{"compound": "orthorhombic HfSnO4", "space_group": "Cmmm", "system": "-1% [001] uniaxial strain", "method": "DFT (PBEsol)", "computed smallest valence-to-conduction band gap at the same k-point [eV]": 2.125}
{"compound": "orthorhombic AlB3As4", "space_group": "Pmm2", "method": "PBE+D3", "computed smallest valence-to-conduction band gap at the same k-point [eV]": 0.633}
{"compound": "Na2CuGe2O6", "space_group": "P21/c", "method": "DFT (PBE)", "magnetic moment [μ_B/atom]": 0.09}
{"compound": "rhombohedral KYF2I2", "space_group": "R3m", "method": "PBE+D3(BJ)", "ρ_calc [g/cm³]": 4.278, "average nearest-neighbour interatomic distance [angstrom]": 2.636, "lattice constant a [angstrom]": 4.194, "lattice constant c [angstrom]": 32.09, "mean distance d_avg of the 6 nearest atoms from the K site [angstrom]": 3.087}
{"compound": "wurtzite MgO", "space_group": "P63mc", "system": "+1.6% [11-20] uniaxial strain", "method": "MACE-MPA-0 (machine-learned potential)", "E(ε) − E(0) [meV atom⁻¹]": 1.227, "σ (uniaxial, tension positive) [GPa]": 1.982}
{"compound": "GaP", "method": "PET-OMAD-S (machine-learned potential)", "remark": "without LO-TO splitting", "highest-frequency Γ mode without LO–TO splitting [cm-1]": 347, "lab value": "highest zone-centre phonon 367.3 cm⁻¹ (zinc blende, 300 K, Raman scattering)"}
{"compound": "rhombohedral AgCrTe2", "space_group": "R3m", "system": "+3% biaxial (0001) strain at constant perpendicular cell length", "method": "DFT (PBE)", "magnetic moment [μ_B/atom]": 0.75}
{"compound": "LiSbSeTe", "space_group": "P3m1", "method": "SevenNet-l3i5 (machine-learned potential)", "bulk modulus K [GPa]": 27}
{"compound": "high quartz (SiO2)", "system": "+3% [1-100] uniaxial strain", "method": "DFT (PBE)", "remark": "doubtful", "directional harmonic mean hole mass ⟨1/mh*⟩⁻¹ [m_0]": 2.606}
{"compound": "tetragonal Hg3S2Se", "space_group": "I-4m2", "system": "fixed Cd3S2Se cell", "method": "PET-MAD-S 1.6 (machine-learned potential)", "bulk modulus K [GPa]": 60}
{"compound": "orthorhombic GeTiO2Se", "space_group": "Pmm2", "method": "HSEsol", "computed electronic band gap [eV]": 0.62}
{"compound": "ZrSiO4", "space_group": "P-4m2", "method": "DFT (r2SCAN)", "ρ_calc [g/cm³]": 4.927, "average nearest-neighbour interatomic distance [angstrom]": 1.869, "lattice constant a [angstrom]": 3.305, "lattice constant c [angstrom]": 5.655, "mean distance d_avg of the 4 nearest atoms from the Si site [angstrom]": 1.797, "lab value": "ZrSiO4 (zircon, I41/amd): density 4.7 g/cm³ (mineral)"}
{"compound": "MgZn3O4", "space_group": "Pmm2", "system": "+0.75% biaxial strain in the (001) plane", "method": "DFT (PBE)", "maximum first-shell bond length around oxygen [angstrom]": 2.014, "strain component in the direction normal to (001) [%]": -1.129}
{"compound": "rhombohedral LuSc3Ga2Al2O12", "space_group": "R3", "system": "+1.2% [0001] uniaxial strain", "method": "r²SCANh", "computed electronic band gap [eV]": 5.82}
{"compound": "orthorhombic Fe3NiB2", "space_group": "Fmm2", "system": "[100]–[010] shear strain: +3.6%", "method": "DFT (PBE)", "magnetic moment [μ_B/atom]": 1.05}
{"compound": "tetragonal NbP", "space_group": "I41md", "system": "-1.6% biaxial strain parallel to (100)", "method": "DFT-LDA", "E(ε) − E(0) [meV atom⁻¹]": 8.232, "mean in-plane stress σ∥ (positive = tensile) [GPa]": -5.450}
{"compound": "hexagonal WTaS4", "space_group": "P-6m2", "method": "DFT (PBE)", "density of electronic states g(E) within roughly 0.2 eV on either side of the Fermi level [states/eV per atom]": 0.390}
{"compound": "rhombohedral CoPdSi2Ge2", "space_group": "R-3m", "method": "DFT (PBEsol)", "volume [Å^3/atom]": 15.0}
{"compound": "trigonal ordered InSe0.25S0.75", "space_group": "P-3m1", "system": "+1% biaxial strain parallel to (0001)", "method": "PET-OMAD-S+D3(BJ) (machine-learned potential)", "E(ε) − E(0) [meV atom⁻¹]": 1.429, "mean in-plane stress σ∥ (positive = tensile) [GPa]": 0.881}
{"compound": "monoclinic Co2PtIrSi4", "space_group": "Pm", "method": "DFT-LDA", "volume [Å^3/atom]": 12.7}
{"compound": "orthorhombic Rb2MnS2", "space_group": "Ibam", "method": "PBE0", "remark": "not the ground state", "magnetic moment [μ_B/atom]": 1.00}
{"compound": "tetragonal ordered Sn0.5Si0.5Sb", "space_group": "P4/mmm", "method": "rev-vdW-DF2", "density of electronic states g(E) within roughly 0.2 eV on either side of the Fermi level [states/eV per atom]": 0.573}
{"compound": "monoclinic NaLiIr2O4", "space_group": "P2/m", "system": "+1.2% biaxial strain parallel to (010)", "method": "DFT (PBE)", "E(ε) − E(0) [meV atom⁻¹]": 1.943, "mean in-plane stress σ∥ (positive = tensile) [GPa]": 2.521}
{"compound": "4H-ZnS", "method": "DFT (PBE)", "directional harmonic mean hole mass ⟨1/mh*⟩⁻¹ [m_0]": 0.399, "lab value": "ZnS (phase not stated): hole mass 0.58 m_e (300 K, zincblende and wurtzite not distinguished)"}